First-principles data

formula  symmetry  case  functional  remark  result  lab value
orthorhombic As2 K2 Si1  Ibam, no. 72  point defect H_i (q = 0), 30-site supercell  HSE06  -  calculated largest gap near EF 1.531 eV; calculated ε(lowest unoccupied) − ε(highest occupied) 0.000 eV  -
cubic Mg1 Sc2 Zn1  Fm-3m, no. 225  point defect Ga_Zn, 1 out of 8  r2SCAN  -  a-axis lattice constant 6.902 Å; mean dopant–neighbour distance over the 8 closest atoms 2.994 Å; relative change in mean atomic volume -0.220 %  -
hexagonal In1 La6 Sn2  P-62m, no. 189  -  PET-OMat-S (machine-learned potential)  without LO-TO splitting  highest-frequency Γ mode without LO–TO splitting 135 cm^-1  -
alpha-AlF3  R-3c  O substituting for F, 1 in 24  r2SCAN  -  net magnetic moment of the simulation cell (spin only) 1 μ_B; largest single-site spin moment (m_max) 0.744 μ_B  -
orthorhombic Al4 Mo1 Ni2 Ti1  Pmm2, no. 25  point defect Ni_Al (q = 0) (next to 6 Al, 4 Mo and 2 Ni), 32-site supercell  r2SCAN  -  mean density of states in a window of roughly ±0.4 eV centred on EF 0.606 states/eV per atom; spin polarisation near the Fermi level 8.06 %; net magnetic moment of the simulation cell (spin only) 2.134 μ_B; largest single-site spin moment (m_max) 0.425 μ_B  -
stannite-type Cu2HgSnTe4  -  point defect Ge_Te, 1 out of 16  r²SCAN+D3(BJ)-ATM+SOC  doubtful: it includes the strain energy of another functional's geometry  substitution energy 1.40 eV  -
Sc4As3S  Cmmm  Lu substituting for Sc (next to 4 As and 2 S), 1 in 16  r2SCAN  -  a-axis lattice constant 7.669 Å; b-axis lattice constant 10.86 Å; lattice parameter c 3.837 Å; mean dopant–neighbour distance over the 6 closest atoms 2.749 Å; relative change in mean atomic volume 0.729 %  -
triclinic Li1 Mo1 S2  P-1, no. 2  point defect Mo_Li (q = 0) (site 1 of 2), 32-site supercell  PBEsol  -  net magnetic moment of the simulation cell (spin only) 1 μ_B; largest single-site spin moment (m_max) 0.485 μ_B  -
alpha-V2O5  Pmmn, no. 59  -  PBE0-1/3  -  calculated largest gap near EF 5.011 eV; calculated ε(lowest unoccupied) − ε(highest occupied) 5.011 eV  optical gap = 2.38 eV (orthorhombic layered (Pmmn), optical reflectance)
tetragonal As2 Ga2 In1 Sb1  I-4m2, no. 119  (100) face, slab thickness = 6.3 Å  HSE06  doubtful: it includes the strain energy of another functional's geometry  surface energy 0.59 J/m²  -
Co3 Ru2  -  (001) film, ~13 Å thick ({110} of the parent cubic lattice)  LDA  -  net magnetization 0.61 Bohr magnetons per atom  -
trigonal Al4 As1 Sb3  P3m1, no. 156  (11-20) face, slab thickness = 4.3 Å  HSEsol  -  CBM depth below vacuum 3.63 eV  -
HfTiN2  Pmmn  (010) surface, 6.6 Å film  PBEsol  -  mean density of states in a window of roughly ±0.2 eV centred on EF 0.375 states/eV per atom  -
orthorhombic Al5 Ba1 Pd2  Immm, no. 71  -  r2SCAN  -  average volume per atom 19.8 Å^3/atom  -
hexagonal B3 Sn1 Ta4  P63/mmc, no. 194  point defect V_Ta (q = 0) (3-fold site), 48-atom supercell, referenced to the pure elements  PBEsol  -  E_form 3.75 eV  -
tetragonal B4 H16 Li1 Y1  P-42m, no. 111  point defect H_i (q = 0), 44-site supercell  r²SCAN+rVV10  -  net magnetic moment of the simulation cell (spin only) 1 μ_B; largest single-site spin moment (m_max) 0.352 μ_B  -
PrAlO3  R-3c  -  r2SCAN  -  net magnetization 0.40 Bohr magnetons per atom  -
BaZrO3  I4/mcm  Sr substituting for Zr, 1 in 8  r2SCAN  -  calculated largest gap near EF 3.620 eV; calculated ε(lowest unoccupied) − ε(highest occupied) 0.000 eV  undoped BaZrO3 (perovskite, Pm-3m): band gap = 5.0 eV (powder, optical spectroscopy)
Heusler FeCo2Ga  -  -  PBEsol  -  average volume per atom 11.2 Å^3/atom  volume = 11.80 Å³/atom (diffraction)
tetragonal Au1 Nb1  P4/mmm, no. 123  (110) face, slab thickness = 12.0 Å  HSE06  doubtful: it includes the strain energy of another functional's geometry  surface energy 1.93 J/m²  -
rhombohedral Al4 As1 P1 Sb2  R3m, no. 160  point defect V_Al (q = 0) (next to 1 P and 3 Sb), 32-site supercell  r2SCAN  -  net magnetic moment of the simulation cell (spin only) 0.987 μ_B; largest single-site spin moment (m_max) 0.252 μ_B  -
Sc2Pd2Ag  P4/mbm  (100) surface, 7.3 Å film  r2SCAN  -  surface energy 1.52 J/m²  -
monoclinic Al3 Ca2 Si4  P21, no. 4  -  AM05  -  mean density of states in a window of roughly ±0.4 eV centred on EF 0.370 states/eV per atom  -
monoclinic O6 Sr2 Ti1 Zr1  C2/m, no. 12  point defect V_O (q = 0) (4-fold site), 30-site supercell  DD-r²SCANH  -  calculated ε(lowest unoccupied) − ε(highest occupied) 0.000 eV; net magnetic moment of the simulation cell (spin only) 2 μ_B; largest single-site spin moment (m_max) 0.327 μ_B  -
Hg3 S4 Zn1  -  (010) film, roughly 8 angstroms thick, using the ordered phase's crystallographic axes, outermost sulfur atoms replaced by selenium  HSE06  -  ionization energy 5.99 eV  -
monoclinic Al1 As6 B3 Ga2  Cm, no. 8  point defect B_i (q = 0), 48-site supercell  PBEsol+D3(BJ)  doubtful: the moment doesn't fit the electron count, so bands are partly filled on this k-mesh  net magnetic moment of the simulation cell (spin only) 0.667 μ_B; largest single-site spin moment (m_max) 0.064 μ_B  -
cubic Au1 Co4 Zr1  F-43m, no. 216  -  HSE06  -  mean density of states in a window of roughly ±0.4 eV centred on EF 0.346 states/eV per atom; spin polarisation near the Fermi level -11.36 %; largest single-site spin moment (m_max) 1.980 μ_B  -
trigonal Mo3 Nb4 W2  P-3m1, no. 164  point defect Hf_Nb (14-fold site), 1 out of 16  BLYP  doubtful: the average over energy may be far from the value at the Fermi level itself, and can even change the other way  mean density of states in a window of roughly ±0.4 eV centred on EF 0.605 states/eV per atom  -
Li3TaO4  P2/c  neutral Li vacancy (site 1 of 6), 48-atom cell, from the pure elements  PBEsol  -  E_form 5.02 eV  -
monoclinic Ca3 P3 S1 Te2 Y3  Cm, no. 8  -  LDA  -  calculated band gap Eg 0.46 eV  -
orthorhombic Bi1 In2 Se4  Imma, no. 74  point defect As_Se (next to 1 Bi and 3 In), 1 out of 16  r2SCAN  -  a-axis lattice constant 8.287 Å; b-axis lattice constant 8.363 Å; lattice parameter c 11.88 Å; mean dopant–neighbour distance over the 4 closest atoms 2.719 Å; relative change in mean atomic volume -0.674 %  -
tetragonal CsAuBr3 perovskite  I4/mmm  (100) surface, 15.3 Å film  WC  -  CBM depth below vacuum 5.25 eV  -